First-principles data

- monoclinic Rb<sub>6</sub>W<sub>2</sub>MoO<sub>12</sub> (space group C2/m), gap: HSE06, wavelength: 500, thickness: 500: r²SCAN with independent particles and HSE06's gap, where absorption reaches 1 per μm (remark: by direct transitions alone, 0.08 eV above the indirect gap) absorption onset (α = 1 μm⁻¹) 6.23 eV
- orthorhombic K<sub>2</sub>SiAs<sub>2</sub> (space group Ibam): r²SCAN+rVV10 lowest optical phonon frequency at Γ 68 1/cm, highest phonon frequency at Γ with the non-analytical term correction 419 1/cm
- rhombohedral Cs<sub>3</sub>Zr<sub>4</sub>Se<sub>8</sub> (space group R3m): PBEsol lowest intraband plasma frequency over all polarization directions 0.21 eV, largest principal plasma frequency 3.68 eV, root-mean-square Fermi speed ⟨v_F²⟩^(1/2) 5.01 10⁵ m/s, ρλ 28.0 10⁻¹⁶ Ω m², product of bulk resistivity and mean free path along the most favourable axis 18.7 10⁻¹⁶ Ω m², net transport spin polarization along the majority-spin direction 0.0 %
- tetragonal AcRuSi (space group P4/nmm): r2SCAN enthalpy of formation -0.77 eV atom⁻¹
- CaPtSi3 (space group I4mm): r2SCAN calculated density 6.04 g/cm3, E<sub>compound</sub> − E<sub>competing</sub> phases 10 meV atom⁻¹, density of states at the Fermi level 0.28 per eV per atom
- orthorhombic AgZnAl (space group Pnma), H interstitial (H<sub>i</sub>): r2SCAN binding energy of a single interstitial H atom -1.14 eV, relaxation volume of one H interstitial 8.8 Å³, Δμ<sub>tot</sub> of the cell upon incorporation of a single H atom 0.00 Bohr magnetons
- KSnAs (space group P63mc): r²SCAN+rVV10 V/N 31.3 Å³/atom; vs expt.: volume = 31.13 Å³/atom (diffraction)
- Sr5In3 (space group I4/mcm): r²SCAN+rVV10 enthalpy of formation -0.45 eV atom⁻¹
- rhombohedral cesium hexafluorotantalate (space group R-3): r2SCAN V/N 18.2 Å³/atom
- cubic Y<sub>3</sub>CSb (space group Pm-3m): r2SCAN enthalpy of formation -0.78 eV atom⁻¹
- hexagonal Sc<sub>2</sub>PbH<sub>2</sub> (space group P6<sub>3</sub>/mmc): r2SCAN frequency of the highest optical mode at q = 0 neglecting LO–TO splitting 1139 1/cm, min. optical phonon freq. 43 1/cm, frequency of H vibrating in phase with its periodic images 1109 1/cm
- orthorhombic SrAuAl (space group Imm2): r2SCAN calculated density 7.05 g/cm3, E<sub>compound</sub> − E<sub>competing</sub> phases 40 meV atom⁻¹, cohesive energy 3.58 eV atom⁻¹, density of states at the Fermi level 0.50 per eV per atom
- rhombohedral BiZnF<sub>6</sub> (space group R-3): r²SCAN+rVV10 V/N 13.9 Å³/atom
- Ag2HgTeI2 (space group Cmc21): HSE06+D3 computed E<sub>g</sub> (direct) 2.42 eV, calculated density 6.82 g/cm3, E<sub>compound</sub> − E<sub>competing</sub> phases 24 meV atom⁻¹
- Sc2TlC (space group R-3m): phonons alone in r²SCAN, at 300 K electron mean free path λ at 300 K (r2SCAN) 18.9 nm
- BaNbCoAs2 (space group I-4m2): r2SCAN maximum local moment m<sub>max</sub> 1.66 Bohr magnetons, magnetization 0.00 T, modulus of the electron spin polarization P(E<sub>F</sub>) 0.0 %, ferromagnetic stabilization energy relative to the lowest competing magnetic order -96.9 meV per magnetic atom
- zircon-type PbThV<sub>2</sub>O<sub>8</sub> (space group I-4m2): r2SCAN calculated density 6.16 g/cm3, E<sub>compound</sub> − E<sub>competing</sub> phases -26 meV atom⁻¹, cohesive energy 6.22 eV atom⁻¹
- rhombohedral Pb<sub>2</sub>PoSe (space group R-3m): r²SCAN+rVV10 net spin moment 0.00 μ_B/atom
- monoclinic Ba<sub>2</sub>BiSb<sub>2</sub> (space group C2/m): r²SCAN+rVV10 calculated density 6.51 g/cm3, E<sub>compound</sub> − E<sub>competing</sub> phases -8 meV atom⁻¹, cohesive energy 3.55 eV atom⁻¹, density of states at the Fermi level 0.18 per eV per atom
- monoclinic IrSbAs (space group P2<sub>1</sub>/c): r2SCAN V/N 20.0 Å³/atom
- rhombohedral Sc<sub>2</sub>Ti<sub>3</sub>C<sub>5</sub> (space group R-3m): r2SCAN calculated density 4.40 g/cm3, E<sub>compound</sub> − E<sub>competing</sub> phases 124 meV atom⁻¹, cohesive energy 6.72 eV atom⁻¹, density of states at the Fermi level 0.35 per eV per atom
- rhombohedral sodium hexafluorophosphate (space group R-3): r2SCAN (remark: without LO-TO splitting) maximum zone-center phonon frequency (no LO-TO splitting) 815 1/cm
- orthorhombic YSeI (space group Pmmn): r²SCAN+rVV10 V/N 35.1 Å³/atom
- tetragonal Zr<sub>2</sub>SiSb<sub>3</sub> (space group P-4m2): PBE V/N 22.3 Å³/atom
- orthorhombic Ca<sub>2</sub>Pt<sub>2</sub>Cd (space group Immm): r2SCAN fraction of incident solar radiation absorbed by a flat surface 45 %, localised surface plasmon Q factor (−ε<sub>1</sub>/ε<sub>2</sub>) for 633 nm light 0.00, reflectance R at λ = 633 nm 43 %, T<sub>vis</sub> (daylight, 10 nm thick film) 35 %
- tetragonal HgZrV<sub>2</sub>O<sub>8</sub> (space group I-4): r2SCAN bulk modulus K 162 GPa
- monoclinic Cd<sub>5</sub>Te<sub>4</sub>Cl<sub>2</sub> (space group C2): G0W0@r²SCAN (with r²SCAN's spin-orbit coupling added) computed lowest direct energy gap at the G0W0 level including spin–orbit interaction 1.77 eV, computed E<sub>g</sub>,dir − E<sub>g</sub> (G0W0+SOC) 0.00 eV
- orthorhombic BeSiP<sub>2</sub> (space group Pna2<sub>1</sub>): r2SCAN enthalpy of formation -0.44 eV atom⁻¹
- tetragonal Zr<sub>2</sub>NbAu (space group P4<sub>2</sub>/mmc): LDA net spin moment 0.00 μ_B/atom
- hexagonal Zr<sub>6</sub>IrPb<sub>2</sub> (space group P-62m): linear response in PBEsol electron-phonon coupling constant λ 0.77
- monoclinic Ba<sub>3</sub>In<sub>2</sub>I<sub>8</sub> (space group C2): r2SCAN ion-clamped dielectric constant (r²SCAN) 4.54
- tetragonal potassium azide: r2SCAN ion-clamped dielectric constant (r²SCAN) 2.53; vs expt.: electronic permittivity = 2.3